DFT results

orthorhombic CdHgMg₃Se₅ in Imm2 / PET-MAD-S 1.6 (machine-learned potential) (remark: without LO-TO splitting) / highest optical phonon frequency at Γ 319 cm⁻¹
monoclinic InSbTe₃ in Cm, at 1 GPa / DFT-PBEsol / a-axis length 13.30 angstrom / unit-cell parameter b 4.229 angstrom / lattice constant c 6.451 angstrom / density 6.017 g/cm^3 / average nearest-neighbor distance 2.792 angstrom / shortest center-to-vertex distance in the In coordination polyhedron 2.789 angstrom
orthorhombic KCdNiF₆ in Imma / PBE+U / net spin moment 0.00 μ_B/atom
tetragonal MoFe₂Al in I4/mmm / SevenNet-l3i5 (machine-learned potential) (remark: doubtful) / volume per atom 12.5 A^3/atom
C (carbon), ultrathin sheet, +2% uniaxial strain in its plane, at right angles to a shortest lattice vector, other dimensions held / DFT-PBE (remark: without LO-TO splitting) / highest optical phonon frequency at Γ 1513 cm⁻¹
orthorhombic TiNiSi₂ in Pmn2₁ / MACE-MPA-0 (machine-learned potential) / E_form -0.57 eV/atom
trigonal WMoSe₄ in P3̄m1, +3% biaxial strain in the (0001) plane, other dimensions held / HSE06@PBE / calculated VBM–CBM gap 1.17 eV; vs measured: Mo0.5W0.5Se2 (monolayer, P63/mmc): optical gap = 1.57 eV (monolayer, 300 K, photoluminescence)
trigonal PbZnTe₂ in P3m1 / DFT-PBE / electron effective mass 0.33 m0
NbN in I41md / DFT (r2SCAN) / density 8.166 g/cm^3 / average nearest-neighbor distance 2.219 angstrom / a-axis length 2.905 angstrom / lattice constant c 10.31 angstrom / average N-site bond length (6 nearest neighbors) 2.234 angstrom; vs measured: NbN (phase not stated): density = 8.4 g/cm³ (298 K)
half-Heusler HfNiSi, -2.25% biaxial strain in the (001) plane / hybrid DFT (HSE06) / calculated VBM–CBM gap 0.78 eV
trigonal W₂MoReSe₈ in P3m1, -1% uniaxial strain along [1-100] / PBE+D3(BJ) / mean strain normal to the load axis 0.180 %
Mg2ZnPAs in P3m1 / mBJ / hole effective mass mh* harmonically averaged over directions 0.278 m0
monoclinic Sn₄Si₄C₅Ge₃ in Pm, -2.25% biaxial strain in the (100) plane / DFT (r2SCAN) / longest Si bond length in the first coordination shell 2.008 angstrom / strain component in the direction normal to (100) 1.346 %
orthorhombic Al₂AsPO₈ in P222 / SevenNet-0+D3(BJ) (machine-learned potential) / volume per atom 14.4 A^3/atom
hexagonal GaI₃O₉ in P6₃ / HSE03 / calculated VBM–CBM gap 4.22 eV; vs measured: optical gap = 3.94 eV (at an unstated temperature, by optical measurement)
trigonal In₂AuCl₃ in P3̄m1 / hybrid DFT (HSE06) / calculated VBM–CBM gap 1.79 eV